{"compound": "orthorhombic ZrCoGa2", "space_group": "Cmcm", "method": "HSE06 hybrid DFT", "Debye temperature (elastic) [K]": 420.4}
{"compound": "B11 TiAu", "system": "+1.5% equibiaxial strain in (110)", "experiment": "unstrained TiAu (Pm-3m): volume 17.23 Å³/atom (diffraction)", "method": "DFT (PBEsol)", "volume [A^3/atom]": 16.7}
{"compound": "tetragonal ordered Hg0.2Mg0.8S", "space_group": "I-4", "method": "DSH", "computed band-gap energy [eV]": 4.13}
{"compound": "LaMnTiPb2", "space_group": "I-4m2", "method": "r2SCAN meta-GGA", "remark": "not the ground state; doubtful", "lowest zone-center optical phonon frequency (negative if imaginary) [cm⁻¹]": 26.52}
{"compound": "BaCa2Cd", "space_group": "Cmcm", "method": "DFT (PBEsol)", "lowest zone-center optical phonon frequency (negative if imaginary) [cm⁻¹]": 47.90}
{"compound": "Au2ZnSiSe4", "space_group": "Pmn21", "system": "-3% uniaxial strain along [001]", "method": "HSE06 hybrid DFT", "computed band-gap energy [eV]": 1.76}
{"compound": "monoclinic Sr2SnH8", "space_group": "C2/m", "system": "+2% equibiaxial strain in (001)", "method": "PET-OMAD-S (machine-learned potential)", "volume [A^3/atom]": 14.6}
{"compound": "cubic MnCo2Ge", "space_group": "Fm-3m", "system": "-2% equibiaxial strain in (111)", "method": "SevenNet-0 (machine-learned potential)", "volume [A^3/atom]": 11.6}